Simulation summary

Formula & Space group & Case & Method & Remark & Atomic volume [Å³/atom] & measured \\
\hline
LaBiAl$_{2}$O$_{6}$ & I$\bar{4}$2m, tetragonal & under 1.5 GPa & PBE+U & - & 11.0 & - \\
ordered Ga$_{0.2}$Al$_{0.8}$P & I$\bar{4}$m2, tetragonal & ε$_{biax}$ = +1% in the (001) plane & AM05 & - & 20.8 & - \\
Co$_{4}$SnP$_{8}$ & I4$_{1}$/a, tetragonal & - & PBE & - & 15.4 & - \\
CaPbZr$_{2}$S$_{6}$ & Pmm2, orthorhombic & - & r2SCAN & doubtful: it relaxed to a cell whose proportions differ from the given one's by over 8% & 26.7 & - \\
VOCl & P2/c, monoclinic & - & rev-vdW-DF2 & - & 15.4 & VOCl (Pmmn): volume = 16.44 Å³/atom (diffraction) \\
MnFePtPd & P4mm, tetragonal & - & MACE-MPA-0 (machine-learned potential) & not the ground state & 14.6 & - \\
ordered As$_{2}$S$_{1.5}$Se$_{1.5}$ & Cm, monoclinic & ε$_{biax}$ = -2.25% in the (100) plane & MACE-MPA-0+D3(BJ) (machine-learned potential) & - & 22.5 & - \\
MnRuP$_{2}$ & P2$_{1}$/m, monoclinic & ε$_{biax}$ = -1.5% in the (100) plane & PBEsol & - & 11.9 & - \\
SrCaTa$_{2}$O$_{6}$ & I$\bar{4}$2m, tetragonal & ε$_{biax}$ = -1.5% in the (110) plane & PBEsol & - & 12.3 & - \\
CuBiO$_{2}$ & Immm, orthorhombic & ε$_{biax}$ = -0.75% in the (010) plane & r2SCAN & - & 16.3 & - \\
Ba$_{2}$MnFeO$_{6}$ & P4/mmm, tetragonal & - & PBEsol & - & 11.8 & - \\
cubic Al1 Cl6 Cs2 Na1 & Fm$\bar{3}$m & (001) biaxial strain, ε = -3% & PBE+D3(BJ) & - & 25.9 & - \\
Pd3TeSe5 & P3m1 & - & PBE+D3(BJ) & - & 20.0 & - \\
CuPt-ordered InGaAs2 & R3m & +1.6% biaxial strain in the (0001) plane & PBE & - & 27.3 & - \\
Hf$_{5}$Nb$_{3}$C$_{8}$ & P4/mmm, tetragonal & ε$_{biax}$ = -1.5% in the (100) plane & PBEsol & - & 11.5 & - \\
Sc$_{2}$InAlO$_{6}$ & R3, rhombohedral & - & PBE & - & 11.3 & - \\